| Crystal | Symmetry | System | measured | Theory | Remark | Result |
|---|---|---|---|---|---|---|
| rhombohedral Sb | R-3m | +2.25% biaxial strain in the (0001) plane | - | DFT-PBEsol | - | (0001) out-of-plane strain -2.351 % |
| Cu2In intermetallic | P63/mmc, No. 194 | in the unit cell of Ag2In | - | DFT-PBE | - | electronic density of states near the Fermi level (within about 0.2 eV) 0.282 states/eV per atom |
| CrB-type SrSi | Cmcm, No. 63 | - | volume 27.64 Å³/atom (diffraction) | DFT-r2SCAN | - | atomic volume 27.7 Å³ per atom |
| Co3Fe2Ni5 | P4/mmm | - | - | DFT-PBEsol | - | total magnetic moment per atom 1.42 μ_B/atom |
| rubidium lithium rhodium bromide (Rb2LiRhBr6) | P-3m1, No. 164 | - | - | DFT-PBE | - | calculated energy gap 1.43 eV |
| Be3ZnO3Se | Pm, No. 6 | - | - | DFT-PBE | doubtful | reciprocal of the direction-averaged inverse hole effective mass 0.432 m₀ |
| rock-salt RbBr | Fm-3m | - | - | DFT-PBE | - | reciprocal of the direction-averaged inverse hole effective mass 1.465 m₀ |
| ferruccite (NaBF4) | Cmcm | - | - | DFT-PBE | - | electron effective mass m* 0.64 m₀ |